Simulation summary

Task: estimate the r2SCAN+rVV10 result for Cr5S3Cl4 (space group Cm).
Answer: mean atomic volume 18.8 A^3/atom

Task: estimate the r2SCAN result for FeCrO3 (space group C2/m).
Answer: mean atomic volume 10.7 A^3/atom

Q: What does r2SCAN give for Ba3Mn2Fe2O8 (space group P1)?
A: The mean atomic volume is 16.6 A^3/atom.

Q: What does r2SCAN+rVV10 give for LuPS4 (space group P21/c)?
A: The mean atomic volume is 22.9 A^3/atom.
Experiment gives LuPS4 (P21/c) a volume of 22.95 Å³/atom (diffraction).

Q: What does r2SCAN+D4 give for GeAsS (space group P3m1)?
A: The mean atomic volume is 22.4 A^3/atom.

Task: estimate the HSE06 result for Ba2FeSbO6 (space group P4/mmm).
Answer: mean atomic volume 13.3 A^3/atom

Q: What does r2SCAN give for Co3GeO6 (space group R3)?
A: The mean atomic volume is 9.4 A^3/atom.

Q: What does r2SCAN give for Tl2Ba2CaCu2O8 (space group I4/mmm)?
A: The mean atomic volume is 14.8 A^3/atom.
When it is measured, the volume is 14.52 Å³/atom (diffraction).